Simulation summary

LaPd2Sb2 (100) (P4/nmm, No. 129), 7.0 Å thin film | PBE | surface energy 0.8 J/m²
hexagonal CrSi2 | r2SCAN | lattice constant a 4.366 Å | lattice constant c 6.316 Å [measured: a = 4.428, c = 6.369 Å (hexagonal C40)]
ordered W0.5Mo0.5Ge0.5Si1.5 (P4mm, No. 99) | PBEsol | density of states within about 0.2 eV of the Fermi level 0.103 states/eV per atom
chalcopyrite CaGeN2 (110), 5.7 Å thin film | PBE+D3(BJ) | ionization potential 4.1 eV
CoNiO6Zr2 (R3, No. 146) | PBEsol | net magnetic moment 0.5 μB per atom
BrMnS2Sb (010) (C2/m, No. 12), 5.7 Å thin film | PBEsol | largest spin moment on one atom 4.328 μB
beta-V2O5 (P21/m) | PBE+D3(BJ) | lattice constant a 6.316 Å | lattice constant b 3.547 Å | lattice constant c 7.270 Å | density 3.708 g/cm³ | mean distance to the nearest neighbour 1.699 Å | β of the conventional cell 90.03 ° [measured: a = 7.114 Å (beta, monoclinic high-pressure polymorph, powder, crystal structure data from earlier work, on the paper's own axes); V2O5 (Pmmn): density 3.357 g/cm³]
GeSb2Se4 (R-3m), (11-20) surface, 3.9 Å film | r2SCAN | calculated smallest direct gap 1.590 eV
BiKO3 (R-3, No. 148) | PBE+D3(BJ) | calculated band gap 1.2 eV [measured: BiKO3 (phase not stated): band gap 2.04 eV]
Ga2Te2S (Cc), neutral Ga vacancy (next to 2 S and 2 Te), 40-atom cell | PBEsol+D3 (remark: doubtful: the moment doesn't fit the electron count, so bands are partly filled on this k-mesh) | net spin moment of the cell 0.616 μB | largest spin moment on one atom 0.090 μB
O2Zr (100) (Pca2_1, No. 29), 10.5 Å thin film | PBEsol | surface energy 1.4 J/m² [measured: O2Zr (monoclinic, P21/c): mean surface energy 3.4 J/m² (surface enthalpy, anhydrous surface, averaged over facets, calorimetry on nanoparticles)]
rock-salt SeSr (110) (Fm-3m, No. 225), 19.7 Å thin film | PBEsol | electron affinity 2.4 eV [measured: SeSr (Fm-3m): electron affinity 1.77 eV (temperature dependence of conductivity and thermionic emission)]
galena (PbS) (Fm-3m), (001) surface, 17.7 Å film | PW91 | ionization potential 4.4 eV [measured: PbS (Fm-3m): ionisation energy 5 eV (photoemission threshold)]
Hf3S6Se2Sn (C2/m, No. 12) | r²SCAN+D3(BJ) (remark: doubtful: the gap is so narrow that the bands may be crossed or inverted) | calculated band gap 0.1 eV
CIY (C2/m, No. 12), sheet, 1 layer thick | PBE+rVV10L | work function 4.4 eV
GeSiO4 (Pc), neutral O vacancy (site 1 of 4), 24-atom cell, from the pure elements | PBE+D3 (remark: doubtful: it includes the strain energy of another functional's geometry) | formation energy 3.6 eV